DFT results

formula & space group & case & measured & theory & remark & result \\
\hline
ordered Ba₁.₅Ca₀.₅CoNaN & No. 69 & - & - & r2SCAN & - & volume 23.8 Å³/atom \\
Ba2Ag4Bi3Sb & C222 & Ge substituting for Bi (5-fold site), 1 in 9 & - & HSE06 & - & substitution energy 0.65 eV \\
BaCuPS₄ & No. 82 & (100) slab, slab thickness = 16.9 Å & - & HSE06 & - & mean distance to the nearest neighbour 2.231 Å; distance between the film's outermost nuclei 15.40 Å; shortest distance between two atoms 2.005 Å \\
YPb₃ & No. 221 & - & volume 27.89 Å³/atom (diffraction) & OFR2 & - & volume 27.8 Å³/atom \\
FeCoPtNi & No. 119 & (100) slab, slab thickness = 3.7 Å & - & HISS & doubtful: the cells may be in different spin or electronic states, so their differences needn't come from the stated change & net magnetic moment 1.68 μB/atom \\
La₂Y₃ScTe₆ & No. 2 & - & - & PBEsol & - & density of states within about 0.4 eV of the Fermi level 0.677 states/eV per atom \\
alpha-arsenic(III) telluride & - & - & a = 14.337, b = 4.015, c = 9.887 Å (powder diffraction, on the paper's own axes) & r2SCAN+rVV10 & - & lattice constant a 14.64 Å; lattice constant b 4.021 Å; lattice constant c 9.999 Å \\
TaW₃S₂Se₆ & No. 187 & point defect P_Se (site 1 of 3), 1 out of 18 & - & r2SCAN+D3(BJ) & - & substitution energy 1.45 eV \\
Ti₂NbGe₂ & No. 127 & - & - & BEEF-vdW & - & volume 16.4 Å³/atom \\
LaPdP & No. 194 & point defect Pt_Pd, 1 out of 8 & - & r2SCAN & - & substitution energy -0.30 eV \\
tin(II) selenide (SnSe) & No. 139 & (110) slab, slab thickness = 9.1 Å & bulk SnSe (Pnma): band gap 0.9 eV (approximate) & r2SCAN & - & computed band gap 0.34 eV \\
Ba2RhNi2 & R-3m & (11-20) surface, 4.2 Å film & - & r2SCAN & - & density of states within about 0.2 eV of the Fermi level 0.901 states/eV per atom \\
Ca4RhPd3 & P4/mmm & neutral Rh-on-Ca antisite, 32-atom cell, from the pure elements & - & SevenNet-l3i5 (machine-learned potential) & - & formation energy 1.88 eV \\
Cs₂LiCoC₆N₆ & No. 225 & point defect Va_Cs⁰, vs. pure elements, 32 atoms/cell & - & PBEsol & - & formation energy 5.44 eV \\
21R-SiC & R3m & Se substituting for Si (site 1 of 7), 14.3% Se & - & HSE06 & - & computed gap between filled and empty levels 0.000 eV \\
LuAgTe₂ & No. 164 & point defect As_Te, 1 out of 18 & - & r2SCAN+D3(BJ)-ATM & - & substitution energy 1.03 eV \\
Sc3IrO & R-3c & - & - & r2SCAN+D3(BJ)-ATM & doubtful: it includes the strain energy of another functional's geometry & formation energy -1.85 eV/atom \\
In₃SeF₇ & - & point defect Va_F⁰ (site 1 of 3) in a sheet, 33-atom supercell & - & r2SCAN & - & height between the outermost atoms 2.946 Å; mean outward shift of the defect site's first shell of neighbours -0.065 Å; largest shift of a host atom 1.940 Å \\
Sb4SiSe7S & R3m & - & - & PBEsol+D3 & - & volume 26.9 Å³/atom \\
Sr₂PtSn₆ & No. 164 & (101̄0) slab, slab thickness = 11.6 Å & - & r2SCAN+SOC & - & surface energy 0.41 J/m2 \\
4Hb-TaS2 & P63/mmc & - & a = 3.332, c = 23.62 Å (4Hb) & rVV10 & - & lattice constant a 3.384 Å; lattice constant c 23.93 Å \\
WMn₂Si & No. 225 & - & - & vdW-DF2 & doubtful & density of states within about 0.2 eV of the Fermi level 0.388 states/eV per atom \\
TiRu3Al2 & P4/mmm & neutral Al-on-Ru antisite (next to 8 Al), 24-atom cell & - & SCAN & - & density of states within about 0.4 eV of the Fermi level 0.407 states/eV per atom \\
Cr₈Co & No. 139 & - & - & PBEsol & - & density of states within about 0.2 eV of the Fermi level 0.991 states/eV per atom; spin polarisation near the Fermi level 13.66 %; shear modulus (Hill average) 112.4 GPa; Young's modulus (Hill average) 296.5 GPa; elastic constant C11 450.8 GPa; elastic constant C12 187.3 GPa \\